Calculated properties

Task: estimate the PET-OMat-S (machine-learned potential) result for Al2 Ga1 In2 P5 in Cm.
Answer: lowest Γ-point phonon frequency excluding acoustic modes (imaginary reported as negative) 62.81 cm⁻¹

Q: What does vdW-DF2 give for an isolated sheet of Al1 Ga3 Se2 Te2 (remark: doubtful: it includes the strain energy of another functional's geometry)?
A: The ΔE_mix vs. isostructural 2D Al2TeSe and 2D Ga2TeSe is 9.389 meV/atom.

Q: What does PET-OMAD-S (machine-learned potential) give for Ge2 Sb2 Te5 in Cm?
A: The cell volume per atom is 29.8 Å3/atom.

Task: estimate the LDA result for a Si atom occupying an Al lattice site in ordered In0.5Al0.5N in P3m1 (1 in 9).
Answer: unit-cell edge length a 3.272 Å, lattice parameter c 5.444 Å, avg. dopant–NN distance (4 neighbors) 1.813 Å and change in cell volume per atom -0.050 %

Q: What does WC give for the (10-10) facet of hexagonal CdTe (11.9 Å film) (remark: doubtful: it includes the strain energy of another functional's geometry)?
A: The surface energy per unit area is 0.31 J m-2.

Q: What does PBE give for the (11-20) facet of O3-type NaCrS2 (7.1 Å film)?
A: The largest single-site spin moment (m_max) is 2.975 μ_B.

Task: estimate the LDA result for a sheet of 2H-WS2 in P63/mmc (3 layers).
Answer: calculated band gap Eg 1.02 eV
When WS2 (pentalayer, P63/mmc) is measured, the optical gap is 1.42 eV (few layers, 5 layers, photoluminescence).

Q: What does HSE06@PBE give for a neutral Mg-on-Zn antisite defect (site 1 of 2) in ordered Mg0.25Zn0.75O in Amm2 (32-atom cell)?
A: The calculated largest energy gap near the Fermi level is 3.122 eV and the calculated electronic gap between occupied and empty levels is 3.122 eV.
Experiment gives Mg0.25Zn0.75O (alloy, wurtzite, P63mc) a band gap of 3.8 eV (film, 300 K, optical absorption).

Task: estimate the PBEsol result for the (11-20) facet of ordered Mg0.5Zn0.5O in P3m1 (4.9 Å film).
Answer: valence band maximum below the vacuum level 5.62 eV

Task: estimate the PBEsol result for a neutral missing Sb atom in brizziite (NaSbO3) (40-atom cell).
Answer: mean outward displacement of first-shell atoms from the defect site 0.273 Å and largest displacement magnitude among host-lattice atoms 0.398 Å

Task: estimate the PBE result for the (10-10) facet of C1 N1 Ti2 in R-3m (3.5 Å film).
Answer: vacuum work function 3.23 eV

Q: What does revPBE give for ordered Ta0.5Nb0.5C in P4/mmm?
A: The cell volume per atom is 11.4 Å3/atom.

Q: What does PBEsol give for the (0 0 1) facet of pyrite-type CdS2 in Pa-3 (9.4 Å film)?
A: The surface energy per unit area is 0.33 J m-2.

Task: estimate the PW91 result for the (0 0 1) facet of C49 HfSi2 (5.5 Å film) (remark: doubtful: it includes the strain energy of another functional's geometry).
Answer: surface energy per unit area 1.63 J m-2

Q: What does r2SCAN+rVV10 give for the (0 1 0) facet of C1 Cr2 N1 Nb2 in P21/m (7.6 Å film) (remark: doubtful)?
A: The DOS near EF (about ±0.2 eV) is 0.485 states/eV per atom, the spin polarization P close to the Fermi level is 13.36 % and the largest single-site spin moment (m_max) is 2.145 μ_B.

Q: What does LDA give for an In atom occupying an Ag lattice site in Ag1 Ti2 in I4/mmm (1 in 9)?
A: The DOS near EF (about ±0.4 eV) is 0.832 states/eV per atom.

Q: What does LDA give for an isolated sheet of Nb1 S4 W1 in C2/m (2 layers)?
A: The DOS near EF (about ±0.2 eV) is 0.463 states/eV per atom.

Task: estimate the PBE result for the (0 1 0) facet of Bi1 Sb1 Se1 Te2 in Cm (8.5 Å film).
Answer: calculated Eg (direct) 0.522 eV

Task: estimate the PBEsol result for the (1 0 0) facet of Br1 Sb1 Sr1 in Fdd2 (6.2 Å film) (remark: doubtful: the cells may differ in a second way, such as a distortion that only some of them made, so their differences needn't come from the stated change).
Answer: valence band maximum below the vacuum level 4.20 eV

Task: estimate the LDA result for a Se atom occupying a S lattice site in marcasite FeS2 in Pnnm (1 in 16).
Answer: calculated largest energy gap near the Fermi level 0.785 eV and calculated electronic gap between occupied and empty levels 0.785 eV

Task: estimate the MACE-MPA-0 (machine-learned potential) result for C3 Mo2 W1 in P-6m2.
Answer: bulk modulus B 406 GPa

Q: What does SevenNet-0+D3(BJ) (machine-learned potential) give for AlTaO4 in Pbcn?
A: The cell volume per atom is 10.1 Å3/atom.
Experiment gives AlTaO4 (Pbcn) a volume of 10.06 Å³/atom (diffraction).

Task: estimate the PBE result for the (11-20) facet of C3 Nb4 in R3m (4.7 Å film).
Answer: DOS near EF (about ±0.2 eV) 0.650 states/eV per atom

Task: estimate the PBEsol result for the (11-20) facet of Ba1 Hf1 O2 in R3m (7.3 Å film).
Answer: surface energy per unit area 0.16 J m-2

Task: estimate the PBEsol result for a neutral missing C atom (site 3 of 5) in C5 Mo1 Si4 in P3m1 (40-atom cell, from the pure elements).
Answer: E_f 2.92 eV

Q: What does PBE give for a neutral missing Sn atom in C3 Si2 Sn1 in P3m1 (24-atom cell) (remark: doubtful: the moment doesn't fit the electron count, so bands are partly filled on this k-mesh)?
A: The calculated largest energy gap near the Fermi level is 0.269 eV and the calculated electronic gap between occupied and empty levels is 0.000 eV.

Q: What does r²SCAN give for Al1 B1 N2 in Pmc21?
A: The unit-cell edge length a is 2.824 Å, the b is 5.004 Å, the lattice parameter c is 4.553 Å, the mass per unit volume is 3.397 g/cc, the average nearest-neighbor distance is 1.658 Å and the min. internuclear distance is 1.556 Å.

Task: estimate the PBE+D3(BJ) result for As in Cmce.
Answer: mass per unit volume 5.725 g/cc, average nearest-neighbor distance 2.489 Å, unit-cell edge length a 3.749 Å, b 10.83 Å, lattice parameter c 4.283 Å and mean interatomic distance between arsenic and its 3 nearest neighbouring atoms 2.505 Å
When it is measured, the density is 5.577 g/cm³ (arsenolamprite (orthorhombic, black phosphorus type), calculated from X-ray cell, natural mineral) and a = 3.64, b = 11.09, c = 4.46 Å (orthorhombic black-phosphorus type, X-ray diffraction, on the paper's own axes).

Task: estimate the PET-OMat-S (machine-learned potential) result for the (10-10) surface of Pd6GeSi2 in P-62m (17.0 Å film).
Answer: surface energy per unit area 1.33 J m-2

Task: estimate the PBE result for the (11-20) surface of δ-WN in P-6m2 (7.2 Å film).
Answer: average nearest-neighbor distance 2.143 Å, extent of the slab's atomic coordinates along the surface normal 5.609 Å and min. internuclear distance 2.108 Å

Q: What does PBEsol give for the (1 1 0) facet of zinc-blende BP (6.4 Å film)?
A: The electron affinity χ is 5.23 eV.

Task: estimate the PBE result for a neutral Ge-on-Si antisite defect (next to 4 Ge, 3 Nb, 1 Si and 2 W) in Ge1 Nb1 Si3 W1 in Pm (24-atom cell).
Answer: DOS near EF (about ±0.4 eV) 0.268 states/eV per atom